First-principles data

orthorhombic Zn₃HgCdS₅ in Imm2 by Stillinger-Weber (force field) → mean atomic volume 21.7 Å³ per atom
orthorhombic ZnSnO₃ (zinc metastannate) in Amm2, same cell size and shape as ZnGeO₃ by HSE (remark: without LO-TO splitting) → ω_max(Γ) 879 cm⁻¹
monoclinic Ba₂N₂Cl in C2/c by PET-OMAD-S (machine-learned potential) → mean atomic volume 22.8 Å³ per atom
wurtzite boron phosphide by GFN1-xTB (tight binding) → mean atomic volume 12.0 Å³ per atom [measured: BP (F-43m): volume 11.77 Å³/atom (diffraction)]
LiBaAs in P63/mmc by r²SCAN → directionally averaged hole effective mass (harmonic mean) 0.312 mₑ
orthorhombic Th₂NiMgN₄ in Pmm2 by PET-MAD-S 1.6 (machine-learned potential) → mean atomic volume 14.8 Å³ per atom
cubic RuYKH₆ in F-43m by DFT-LDA → mean atomic volume 10.1 Å³ per atom
hexagonal NaBrF₂ in P6₃/mmc, under 8 GPa by evGW0@PBEsol → calculated direct band gap 4.766 eV
TaCu2Al in Cmmm by r²SCAN → unit-cell edge length a 4.046 Å, unit-cell parameter b 4.055 Å, c 6.701 Å, ρ 10.12 g cm⁻³, average nearest-neighbor distance 2.574 Å, average distance between Ta and its 12 nearest neighbours 2.785 Å
SrLa2Au in P4mm by GGA-PBEsol → bulk modulus B 30 GPa
trigonal HfZnN₂ in P3m1, under 15 GPa by QSGW → calculated Eg 3.74 eV
Rb3ClBr2 in P-3m1 by DFT-LDA → calculated Eg 3.91 eV
rhombohedral PdBaGe₂ in R-3m by GGA-PBEsol → resistivity ρ at 300 K 30.2 micro-ohm cm
tetragonal Pd₄S (tetrapalladium sulfide) in P-42₁c, +2% uniaxial deformation along [110], cell otherwise fixed by r²SCAN (remark: without LO-TO splitting) → ω_max(Γ) 315 cm⁻¹
tetragonal Al₄Ti₅La in P4/mmm by HSE (remark: doubtful: it includes the strain energy of another functional's geometry) → enthalpy of formation -0.14 eV per atom
tetragonal Cd₅S₄Te in I-4m2 by r²SCAN (remark: without LO-TO splitting) → ω_max(Γ) 276 cm⁻¹